DFT results

compound, space group, functional, volume [Å³ per atom], experiment
KPt₅(CN)₁₁, P1, DFT-r2SCAN, 18.4, -
LuPd2Au, I-4m2, DFT-PBEsol, 16.9, -
Ca₃MgSi₂ (calcium magnesium silicide), P2₁/m, LAK, 25.0, -
Sr-Bi compound Sr₂Bi, I4/mmm, r2SCAN+rVV10, 38.7, volume 36.98 Å³/atom (diffraction)
RbF₃ (rubidium fluoride), R-3m, r2SCAN+rVV10, 15.9, -
Ba4AcSbTe4, I4/mmm, r2SCAN+rVV10, 42.1, -
SrCa₂Cl₆ (strontium calcium chloride), P-31m, r2SCAN+rVV10, 28.9, -
TaVN₂ (tantalum vanadium nitride), P-6, DFT-PBEsol, 10.3, -
Ba-Au-Tl compound BaAuTl₃, I4mm, DFT-PBEsol, 29.2, -
Sr₃UO₆ (tristrontium uranate), R3, DFT-r2SCAN, 16.6, Sr3UO6 (P21/c): volume 16.09 Å³/atom (diffraction)
SrNi₂P₂ (strontium nickel phosphide), I4/mmm, DFT-PBEsol, 15.0, -
Na₂CaZrO₄ (sodium calcium zirconium oxide), P1, PBE0, 12.9, -
Na₃Sr₃GaP₄ (sodium strontium gallium phosphide), P6₃mc, DFT-r2SCAN, 25.5, volume 25.49 Å³/atom (diffraction)
Na₂CuSn₁₄As₂ (sodium copper tin arsenide), F-43m, DFT-r2SCAN, 34.4, -
Li₂GeBr₄, Pnma, r2SCAN+rVV10, 25.7, -
AcRh3B2, P6/mmm, DFT-r2SCAN, 14.2, -
Hf3Ni3Sb4, I-43d, DFT-r2SCAN, 18.5, -
NaCl-type lanthanum monotelluride, -, DFT-r2SCAN, 34.2, volume 32.91 Å³/atom (diffraction)
CaLa₂InH (calcium lanthanum indium hydride), P4/mmm, DFT-r2SCAN, 26.3, -
Mg-Cd-In compound Mg₂CdIn, Fm-3m, DFT-r2SCAN, 21.8, -
Mg₄Rh₃P (magnesium rhodium phosphide), Im-3m, DFT-r2SCAN, 15.0, -
Li₂YCu₂As₂ (lithium yttrium copper arsenide), R-3m, DFT-PBEsol, 15.3, -
Pb7GeS8, P213, r2SCAN+rVV10, 25.7, -
YbPd3B, Pm-3m, DFT-r2SCAN, 15.6, volume 13.66 Å³/atom (diffraction)
berlinite (aluminium phosphate), P3₁21, r2SCAN+rVV10, 12.5, volume 12.89 Å³/atom (diffraction)
NaSbO₂ (sodium antimonite), C2/c, r2SCAN+rVV10, 14.9, -
Si7AsH7, Pm, r2SCAN+rVV10, 16.8, -
Ca-Pd-Al compound Ca₂Pd₂Al, Immm, DFT-r2SCAN, 21.8, -
LiCu₂VS₄ (lithium copper vanadium sulfide), Fmm2, DFT-r2SCAN, 20.1, -
Sr2AlNbO6, Fm-3m, r2SCAN+rVV10, 11.7, -
ThTe₂S, P2₁/m, r2SCAN+rVV10, 31.3, -
Li-Ti-Pd compound LiTiPd₂, Fm-3m, DFT-PBEsol, 14.1, -